Simulation summary

compound, symmetry, case, method, remark, result, experiment
Al2 La1 O6 Sc1, P-3m1, -, LAK, -, theoretical VBM–CBM gap 4.18 eV, -
As1 Cr1 Zr1, Pnma, -, MACE-MPA-0 (machine-learned potential), -, heat of formation -0.64 eV atom⁻¹, -
Au1 Ni2 Pd9, P4/mmm, at 9 GPa, PBEsol, -, theoretical VBM–CBM gap 0.00 eV, -
B1 YN, -, -, GW (G₀W₀@HSE06), -, theoretical minimum direct energy gap 1.629 eV, "smallest direct gap = 1.45 eV (powder, optical absorption edge)"
As1 Ca2 Sb1 Zn1, Cmc2_1, -, PET-OMAD-S (machine-learned potential), -, Voigt–Reuss–Hill shear modulus 29.73 GPa; VRH-averaged elastic modulus E 73.07 GPa; isotropic Poisson ratio (VRH) 0.229; longitudinal wave velocity of the polycrystalline aggregate 4.291 km/s; transverse wave speed cT in a polycrystalline solid 2.545 km/s; θD^el 287.9 K, -
Co6 Ge4 Pt1, P3m1, -, PBEsol+SOC, -, theoretical VBM–CBM gap 0.00 eV, -
anticotunnite Li2O, -, +0.75% uniaxial strain along [001], HSE06+BSE, -, ground-state direct-exciton binding energy 0.945 eV; energy of the lowest optically active exciton 6.527 eV; n at 589 nm including e–h interaction 1.809, "unstrained Li2O (Fm-3m): refractive index = 1.644 (at 589.3 nm, 293 K)"
MoPt2Al4, R-3m, -, r2SCAN, -, incompressibility 171 GPa, -
Co3 Cu6 Ti1 Zr2, Fmmm, -, r2SCAN, -, density of states within about 0.4 eV of the Fermi energy 0.377 states/eV per atom, -
MgTi2O4 spinel, Fd-3m, -2.4% uniaxial strain along [111], GFN1-xTB (tight binding), -, density of states within about 0.4 eV of the Fermi energy 1.084 states/eV per atom; strain energy per atom 2.441 meV/atom; uniaxial stress (tension positive) -3.733 GPa, -
Al3 Ni1, Pmmm, +1.6% biaxial strain in the (001) plane, r2SCAN, -, lowest zone-center optical phonon frequency (negative if imaginary) 158.1 1/cm, -
Al1 Co3 W2, P4/mmm, -, LDA, doubtful: it includes the strain energy of another functional's geometry, heat of formation -0.25 eV atom⁻¹, -